Formula & Symmetry & System & Theory & Atomic volume [Å³ per atom] & observed \\
\hline
Sr$_2$SnTiO$_6$ & Pmm2 & - & r2SCAN & 13 & - \\
AgCuI$_2$ & R$\bar{3}$m & - & GFN1-xTB (tight binding) & 27 & - \\
Ge3SiO8 & Immm & -1.2% uniaxial strain along [100] & PBE & 9 & - \\
Hg$_3$SSe$_2$ & Imm2 & - & LDA & 27 & - \\
beta-Si3N4 & P63/m & - & PBE+D3(BJ) & 11 & volume = 10.39 Å³/atom (200 K, diffraction) \\
half-Heusler MgCuBi & - & - & PBEsol & 21 & - \\
CaSc$_2$Si$_2$O$_8$ & P$\bar{3}$c1 & -0.8% biaxial strain in the (0001) plane & rigid-ion Morse (force field) & 15 & - \\
tetragonal GeO$_2$ & - & - & LDA & 9 & volume = 9.26 Å³/atom (diffraction) \\
KH & Fm-3m & - & r2SCAN & 23 & volume = 23.15 Å³/atom (diffraction) \\
HfZr$_2$Nb$_2$N$_5$ & Cm & - & PBEsol & 11 & - \\
Cd$_2$SSe & Cm & - & PET-MAD-S 1.6 (machine-learned potential) & 27 & - \\
TbTe & P$\bar{6}$m2 & - & PBE & 31 & TbTe (Fm-3m): volume = 28.51 Å³/atom (diffraction) \\
rocksalt AgBr & Fm$\bar{3}$m & +0.5% biaxial strain in the (111) plane & PBEsol & 23 & unstrained AgBr (Fm-3m): volume = 24.07 Å³/atom (diffraction) \\
In$_2$GaAlO$_6$ & P$\bar{6}$m2 & at 2 GPa & r2SCAN & 11 & - \\
Rb4GaVF12 & P-3m1 & +1.5% uniaxial strain along [0001] & r2SCAN+D3(BJ) & 16 & - \\
CdZn$_4$SSe$_4$ & Imm2 & - & r2SCAN & 23 & - \\